Simulation summary

r²SCAN+U gives triclinic Li$_{5}$Fe$_{3}$F$_{12}$ (lithium iron fluoride) (No. 1) (remark: the magnetic order is undecided) a net magnetic moment of 0.2 μB per atom.

r²SCAN+U gives monoclinic TiTaO$_{4}$ (titanium tantalum oxide) (No. 12) a net magnetic moment of 0.0 μB per atom.

r²SCAN+rVV10 predicts that monoclinic Rb$_{2}$BaCrI$_{6}$ (rubidium barium chromium iodide) (No. 14) has a volume of 43 Å³ per atom.

r²SCAN gives orthorhombic Li-Sn compound Li$_{5}$Sn (No. 71) a formation energy of -0.3 eV per atom.

r²SCAN+rVV10 gives Ga4SnTe4Se (R3m) a formation energy of -0.4 eV per atom.

PBE linear response, Monte Carlo predicts that orthorhombic MoTcFeB$_{2}$ (molybdenum technetium iron boride) (No. 65) (transition: Néel) has a Néel temperature by linear response of 338 K.

r²SCAN predicts that monoclinic PrTaO$_{4}$ (praseodymium tantalum oxide) (No. 13) has a volume of 13 Å³ per atom.

Experiment gives MnSrO3 (4H hexagonal perovskite, P63/mmc) a band gap of 2.5 eV (film, UV-Vis transmission). r²SCAN+U predicts that 6H-MnSrO$_{3}$ (No. 194) has a calculated band gap of 1.9 eV.

r²SCAN predicts that orthorhombic Na$_{2}$SiS$_{3}$ (No. 36) has a density of 1.97 g/cm³, an energy above competing phases of 32 meV/atom and a cohesive energy of 3.78 eV/atom.

r²SCAN predicts that trigonal Ni$_{2}$TeO$_{6}$ (No. 149) has a volume of 10 Å³ per atom.

Experiment gives PbWO4 (I41/a) a band gap of 3.9 eV (scheelite). HSE gives scheelite-type PbWO4 (I41/a) a calculated band gap of 4.6 eV.

In experiments on Na2C2 (I41/acd), the volume is 18.12 Å³/atom (diffraction). r²SCAN predicts that cubic Na$_{2}$C$_{2}$ (sodium carbide) (No. 205) has a volume of 18 Å³ per atom.